Formula & Symmetry & Case & Method & Remark & Result & expt. \\
\hline
rhombohedral Ca2BiBr & R-3m & uniaxial [0001] strain of -1% & r2SCAN+SOC & - & computed minimum direct band gap 0.589 eV & - \\
rhombohedral Ra4BiP3H4 & R3m & - & r²SCAN & - & computed minimum direct band gap 0.911 eV & - \\
rhombohedral IGZO & R3m & P = 10 GPa & evGW0@PBEsol & - & computed minimum direct band gap 3.609 eV & InGaZnO4 (R-3m) at ambient pressure: band gap 3.27 eV (powder, optical gap) \\
orthorhombic Ag2CdSiS2Se2 & Fmm2 & - & LAK & - & computed minimum direct band gap 1.415 eV & - \\
tetragonal ordered In0.5Ga0.5BN2 & I-42m & under biaxial strain of +1.6% in the (110) plane & GGA-PBEsol & - & computed minimum direct band gap 1.643 eV & - \\
2-manganese tetraphosphide & P-1 & under biaxial strain of +1% in the (010) plane & HSE06 & - & computed minimum direct band gap 1.813 eV; ΔE vs. the undeformed cell 3.527 meV atom⁻¹; average in-plane stress (tensile positive) 3.846 GPa & unstrained MnP4 (monoclinic 8-layer (8L), C2/c): band gap 0.28 eV (single crystal, thermal gap, twice the resistivity activation energy, resistivity vs temperature) \\
NaCaCdAs & F-43m & - & HSE06 & doubtful: the k-points may have missed a band edge, or a crossing of bands & computed minimum direct band gap 0.212 eV & - \\
trigonal Sc2InN3 & P-3m1 & - & r2SCAN0 & - & computed minimum direct band gap 4.305 eV & - \\
BN & P-6m2 & -1.5% uniaxial strain along [1-100] & r2SCANh & - & computed minimum direct band gap 5.878 eV & BN (hexagonal (layered), P63/mmc): smallest direct gap 6.42 eV (film, 300 K, photocurrent excitation spectroscopy) \\
monoclinic ordered Mg0.5Cd0.5S0.25Te0.75 & Cm & under biaxial strain of -2.4% in the (001) plane & HSE06 & - & computed minimum direct band gap 2.008 eV & - \\
tetragonal LiBeP & P4/nmm & - & HSE06@PBE & - & computed minimum direct band gap 2.314 eV & - \\
orthorhombic hafnium disulfide & Pbca & - & LDA & - & computed minimum direct band gap 1.072 eV & - \\